First-principles data

ScPtSi$_2$ (#62) / r2SCAN / volume: 17 Å³ per atom
Cu16Hg7Ge9S32 (Cm), no spin / r²SCANh / volume: 20 Å³ per atom
Sc$_4$Mg$_3$ (#139) / PBEsol / volume: 23 Å³ per atom
barium manganate(V) (#166) / r²SCAN+rVV10 / volume: 15 Å³ per atom [measured: volume = 15.53 Å³/atom (295 K, diffraction)]
CuZr32Te31 (Cm) / r2SCAN / volume: 25 Å³ per atom
LaPt$_5$Ge$_3$ (#63) / PBEsol / volume: 18 Å³ per atom
Ba$_2$RhCu (#194) / vdW-DF-cx / volume: 33 Å³ per atom
NdCuS$_2$ (#14) / r2SCAN / volume: 20 Å³ per atom [measured: volume = 19.83 Å³/atom (diffraction)]